Crystal  Space group  System  experimental value  Functional  Remark  Calculated smallest direct gap [eV]
Mo4Se5Te3  Pm  -  -  HSE06@PBE  -  1.261
orthorhombic ordered W0.25Mo0.75S2  Pmm2, orthorhombic  -  -  LDA  -  1.492
hexagonal α-Al2S3  -  -  band gap = 4.1 eV  HSE06@PBE  -  4.298
cubic perovskite LaAlO3  -  -  LaAlO3 (perovskite, R-3c): band gap = 5.6 eV  PBE0  -  5.799
3C-SiC  F-43m  -  smallest direct gap = 6.0 eV (3C, 298 K)  r²SCAN+rVV10  -  5.032
hexagonal Na6PBi  P-6m2, hexagonal  -  -  PBEsol0  -  0.979
orthorhombic Rb2S3  Cmc21, orthorhombic  -1% isotropic strain within the (100) plane  -  HSE06@PBE  -  2.360
B20 FeSi  -  +1% isotropic strain within the (111) plane  unstrained FeSi (P213): smallest direct gap = 0.08 eV (single crystal, 4.2 K, infrared reflectivity and THz spectroscopy)  LAK  doubtful: the k-points may have missed a band edge, or a crossing of bands  0.597